Calculated properties

formula, symmetry, case, experimental value, theory, remark, result
CrP2, C2/m, "(100) surface, 17.6 Å film", -, HSE03, -, calculated band gap 0.0 eV
hexagonal Te2 Ti1, P63mc, "free-standing 2D crystal, 2-layer", "Te2 Ti1 (1T-CdI2 type, P-3m1): work function 5.5 eV ((001) face, very-low-energy electron diffraction)", r2SCAN+D3(BJ)-ATM+SOC, -, work function 4.9 eV
orthorhombic Al2 As3 In1, Pmn21, "(100)-oriented surface, slab thickness = 6.2 Å", -, rev-vdW-DF2, doubtful: it includes the strain energy of another functional's geometry, surface energy 0.8 J/m²
cubic Co1 Mn3 Se4, P-43m, -, -, MACE-MPA-0 (machine-learned potential), not the ground state, energy of formation -0.4 eV per atom